First-principles data

We ran DFT (PBEsol) on C2Hf3N2Ti in R3m and found that its unit-cell edge length a is 3.177 Å and its length of lattice vector c is 30.97 Å.

As measured, TeZn (F-43m) has a = 6.104 Å (300 K) and a density of 5.636 g/cm³ (300 K). When zinc-blende TeZn is calculated with DFT (PBE), the unit-cell edge length a is 6.181 Å, the calculated density is 5.429 g/cm^3, the mean nearest-neighbour (NN) spacing is 2.676 Å and the mean separation ⟨d⟩ between tellurium and its 4 closest neighbors is 2.676 Å.

We ran DFT (r2SCAN) on the point defect Hf(Zr) in Ba2O6TiZr in Fm-3m (1 in 4) and found that its unit-cell edge length a is 8.185 Å, its mean distance between the dopant and its 6 nearest neighbours is 2.089 Å and its change in average atomic volume is -0.368 %.

We ran DFT (PBE) on Al2GaInN4 in P3m1 and found that its unit-cell edge length a is 3.254 Å and its length of lattice vector c is 10.64 Å.

We ran DFT (PBEsol) on the point defect Mg(Cd) in CdTe in P3m1 (1 in 18) and found that its unit-cell edge length a is 4.584 Å, its length of lattice vector c is 7.514 Å, its mean distance between the dopant and its 4 nearest neighbours is 2.789 Å and its change in average atomic volume is -0.132 %.

When the point defect S(N) in ordered Sc0.5Ga0.5N in R-3m (1 in 14) is calculated with DFT (PBE), the unit-cell edge length a is 3.178 Å, the length of lattice vector c is 15.28 Å, the mean distance between the dopant and its 6 nearest neighbours is 2.446 Å and the change in average atomic volume is 4.609 %.

When the point defect I(Se) (site 2 of 5) in Cd4Hg2SSe5 in P3m1 (1 in 15) is calculated with DFT (PBE), the unit-cell edge length a is 4.415 Å, the length of lattice vector c is 21.54 Å, the mean distance between the dopant and its 4 nearest neighbours is 3.090 Å and the change in average atomic volume is 2.482 %.

When Cu substituting for Ni in α-NiS in P63/mmc (5.56% Cu) is calculated with DFT (PBEsol), the unit-cell edge length a is 3.417 Å, the length of lattice vector c is 5.079 Å, the mean distance between the dopant and its 8 nearest neighbours is 2.424 Å and the change in average atomic volume is 0.690 %.

We ran DFT (PBE) on the point defect Ge(Ga) (4-fold site) in beta-Ga2O3 in C2/m (8.33% Ge) and found that its unit-cell edge length a is 12.59 Å, its length of lattice vector b is 3.096 Å, its length of lattice vector c is 5.910 Å, its mean distance between the dopant and its 4 nearest neighbours is 1.813 Å and its change in average atomic volume is 1.770 %.

We ran DFT (PBEsol) on Hf3ZrO8 in P-42m and found that its unit-cell edge length a is 5.036 Å and its length of lattice vector c is 5.142 Å.

We ran PBE+D3(BJ) on ordered Bi2Se0.5S0.5 in P-3m1 and found that its unit-cell edge length a is 4.124 Å and its length of lattice vector c is 23.79 Å.

In the lab, Ag2Na (Fd-3m) shows a = 7.95 Å (quoted from Feschotte and Spitz). When Ag2Na in Fd-3m is calculated with DFT (PBE), the unit-cell edge length a is 8.019 Å.

When Sb substituting for Te (next to 3 Hg and 1 Mg) in MgHgSeTe in R3m (1 in 8) is calculated with DFT (r2SCAN), the unit-cell edge length a is 4.433 Å, the length of lattice vector c is 43.91 Å, the mean distance between the dopant and its 4 nearest neighbours is 2.735 Å and the change in average atomic volume is -0.560 %.

When the point defect Al(Ge) (next to 4 Ge) in ordered Si0.125Ge0.875 in P-43m (1 in 56) is calculated with DFT (PBE), the unit-cell edge length a is 5.716 Å, the mean distance between the dopant and its 4 nearest neighbours is 2.475 Å and the change in average atomic volume is -0.257 %.

When the point defect Sn(Ge) (site 4 of 8) in Ge4Si3 in Cm (1 in 24) is calculated with DFT (PBE), the unit-cell edge length a is 6.926 Å, the length of lattice vector b is 3.999 Å, the length of lattice vector c is 22.95 Å, the mean distance between the dopant and its 4 nearest neighbours is 2.587 Å and the change in average atomic volume is 1.127 %.

When the point defect Fe(Mo) (site 3 of 3) in ordered W0.25Mo0.75S2 in Pmm2 (1 in 6) is calculated with PBE+D3(BJ), the unit-cell edge length a is 3.149 Å, the length of lattice vector b is 12.03 Å, the length of lattice vector c is 5.454 Å, the mean distance between the dopant and its 6 nearest neighbours is 2.324 Å and the change in average atomic volume is -0.553 %.

We ran DFT (PBEsol) on the point defect C(N) (next to 4 Nb and 2 Ta) in ordered Ta0.5Nb0.5N in Pmm2 (25% C) and found that its unit-cell edge length a is 2.855 Å, its length of lattice vector b is 2.952 Å, its length of lattice vector c is 5.120 Å, its mean distance between the dopant and its 6 nearest neighbours is 2.220 Å and its change in average atomic volume is 1.253 %.

We ran DFT (PBEsol) on W4MoN5 in P-6m2 and found that its unit-cell edge length a is 2.846 Å and its length of lattice vector c is 14.36 Å.

We ran PBE+D3(BJ) on Se2SnZn in R3m and found that its unit-cell edge length a is 3.973 Å and its length of lattice vector c is 23.43 Å.

When a 2D sheet of GeSe6Sn2 is calculated with DFT (PBEsol), the unit-cell edge length a is 3.729 Å, the length of lattice vector b is 19.35 Å and the vertical distance between the top and bottom atoms is 3.221 Å.

We ran DFT (r2SCAN) on the point defect Cd(Ga) in Cu2GaO4Sc in P-3m1 (1 in 4) and found that its unit-cell edge length a is 3.153 Å, its length of lattice vector c is 11.37 Å, its mean distance between the dopant and its 6 nearest neighbours is 2.244 Å and its change in average atomic volume is 3.661 %.

We ran DFT (r2SCAN) on Ga3Sb2As in Cm and found that its unit-cell edge length a is 7.319 Å, its length of lattice vector b is 12.68 Å, its length of lattice vector c is 4.229 Å, its calculated density is 5.470 g/cm^3, its mean nearest-neighbour (NN) spacing is 2.527 Å and its mean separation ⟨d⟩ between arsenic and its 4 closest neighbors is 2.487 Å.

When the point defect Sn(Sb) (site 4 of 4) in Al3As2Ga3Sb4 in Cm (12.5% Sn) is calculated with DFT (PBEsol), the unit-cell edge length a is 22.15 Å, the length of lattice vector b is 4.205 Å, the length of lattice vector c is 7.354 Å, the mean distance between the dopant and its 4 nearest neighbours is 2.602 Å and the change in average atomic volume is 0.011 %.

We ran DFT (r2SCAN) on the point defect S(N) (site 1 of 6) in Hf2N6Nb3Ti in P3m1 (1 in 24) and found that its unit-cell edge length a is 3.034 Å, its length of lattice vector c is 16.56 Å, its mean distance between the dopant and its 6 nearest neighbours is 2.376 Å and its change in average atomic volume is 2.071 %.

When ordered Si2.5Ge0.5C2 in P1 is calculated with DFT (PBE), the unit-cell edge length a is 3.214 Å, the length of lattice vector b is 4.672 Å, the length of lattice vector c is 8.822 Å, the calculated density is 3.454 g/cm^3, the mean nearest-neighbour (NN) spacing is 1.858 Å and the mean separation ⟨d⟩ between germanium and its 3 closest neighbors is 2.014 Å.

We ran DFT (r2SCAN) on the point defect Nb(Hf) in ordered Hf0.25Zr0.75N in Pm-3m (1 in 4) and found that its unit-cell edge length a is 4.564 Å, its mean distance between the dopant and its 6 nearest neighbours is 2.346 Å and its change in average atomic volume is -0.296 %.

In experiments on As2GeZn (I-42d), a = 5.672, c = 11.153 Å (chalcopyrite, 298 K) and the density is 5.32 g/cm³ (chalcopyrite). We ran DFT (PBE) on chalcopyrite As2GeZn and found that its unit-cell edge length a is 5.751 Å, its length of lattice vector c is 11.36 Å, its calculated density is 5.088 g/cm^3, its mean nearest-neighbour (NN) spacing is 2.480 Å and its min. internuclear distance is 2.480 Å.

When Ba substituting for La in LaMnSi2 in Cmcm (under -1% of biaxial strain in the (010) plane, 1 in 8) is calculated with DFT (PBEsol), the unit-cell edge length a is 4.066 Å, the length of lattice vector b is 17.83 Å, the length of lattice vector c is 3.952 Å, the mean distance between the dopant and its 14 nearest neighbours is 3.216 Å and the change in average atomic volume is 0.922 %.

When HfTi2MoN4 in P3m1 is calculated with DFT (PBE), the unit-cell edge length a is 2.971 Å and the length of lattice vector c is 10.73 Å.

We ran DFT (PBE) on O4RuW in Cmmm and found that its unit-cell edge length a is 6.817 Å, its length of lattice vector b is 6.909 Å, its length of lattice vector c is 2.830 Å, its calculated density is 8.693 g/cm^3, its mean nearest-neighbour (NN) spacing is 1.977 Å and its min. internuclear distance is 1.939 Å.

We ran DFT (PBEsol) on the point defect Zr(Hf) in ordered Hf0.4Ti0.6N in C2/m (16.7% Zr) and found that its unit-cell edge length a is 10.19 Å, its length of lattice vector b is 3.076 Å, its length of lattice vector c is 7.500 Å, its mean distance between the dopant and its 6 nearest neighbours is 2.220 Å and its change in average atomic volume is 0.290 %.

When ordered Sn0.5Ge0.5 in P3m1 is calculated with DFT (PBEsol), the unit-cell edge length a is 4.312 Å and the length of lattice vector c is 10.69 Å.